Computed values

When CuAu-ordered CuInS2 (space group P-4m2) is calculated with DFT-r2SCAN, the formation energy is -0.65 eV per atom. Experimentally, CuInS2 (I-42d) has a formation enthalpy of -221.7 kJ/mol.
When rhombohedral CdBi2S4 (space group R-3m) is calculated with r2SCAN+D3(BJ), the mean electron effective mass is 0.24 electron masses.
We ran DFT-r2SCAN on SrCF (space group C2/m) (-1.5% biaxial strain in the (001) plane) and found that its energy relative to the unstrained cell is 2.877 meV/atom and its mean in-plane stress, positive in tension is -1.602 GPa.
When hexagonal WTa2S4Se2 (space group P-6m2) is calculated with r2SCAN+rVV10, the theoretical band gap is 0.00 eV.
We ran PET-MAD-S 1.6 (machine-learned potential) on orthorhombic BaAg2ZnSb (space group Imm2) and found that its volume is 25.0 Å³ per atom.
We ran DFT-r2SCAN on cubic Sc3BiO (space group Pm-3m) (lattice fixed to that of Sc3InO) and found that its density of states within about 0.2 eV of the Fermi level is 1.079 states/eV per atom, its elastic constant C11 is 104.0 GPa, its elastic constant C12 is 120.1 GPa and its elastic constant C44 is 19.21 GPa.
When tetragonal La3SnN2 (space group I4/mmm) (under 1 GPa pressure) is calculated with DFT-HSE06, the theoretical band gap is 0.00 eV.
When monoclinic ordered Mg0.25Zn0.75O (space group Pm) is calculated with GW (G₀W₀@PBE), the theoretical band gap is 2.59 eV. Measurements on Mg0.25Zn0.75O (alloy, P63mc) find a band gap of 3.83 eV (film, optical absorption).